Computed values

Mn₃Sn (P6₃/mmc, hexagonal); optB86b-vdW; mean atomic volume 13.9 Å3/atom [measured: volume = 15.77 Å³/atom (diffraction)]
NaTl-type LiIn; optB88-vdW; mean atomic volume 20.3 Å3/atom [measured: volume = 19.53 Å³/atom (diffraction)]
cesium silver bismuth bromide (Fm-3m, cubic); vdW-DF-cx; mean atomic volume 35.4 Å3/atom
cubic strontium germanate; r2SCAN+D4; mean atomic volume 10.9 Å3/atom [measured: SrGeO3 (C2/c): volume = 15.91 Å³/atom (293 K, diffraction)]
D022 VNi3 (I4/mmm); DFT-r2SCAN; mean atomic volume 10.8 Å3/atom [measured: volume = 11.14 Å³/atom (diffraction)]
cubic titanium carbide; r2SCAN-L; mean atomic volume 10.1 Å3/atom [measured: volume = 10.13 Å³/atom (diffraction)]
Ba₂GaSe₄ (P2₁/c, monoclinic); RPBE; mean atomic volume 33.5 Å3/atom
spinel zinc cobaltite; DFT (LDA); mean atomic volume 9.0 Å3/atom
Ruddlesden–Popper Sr₃Ti₂O₇; RPBE; mean atomic volume 13.6 Å3/atom [measured: volume = 12.92 Å³/atom (diffraction)]
ordered Mg₀.₇₅Cd₀.₂₅ (P6₃/mmc, hexagonal); vdW-DF-cx; mean atomic volume 21.5 Å3/atom
Mg₂Cu (Fddd, orthorhombic); revTPSS; mean atomic volume 17.7 Å3/atom [measured: volume = 18.22 Å³/atom (diffraction)]
zirconium trisulfide (P2₁/m, monoclinic); vdW-DF3-opt2; mean atomic volume 20.6 Å3/atom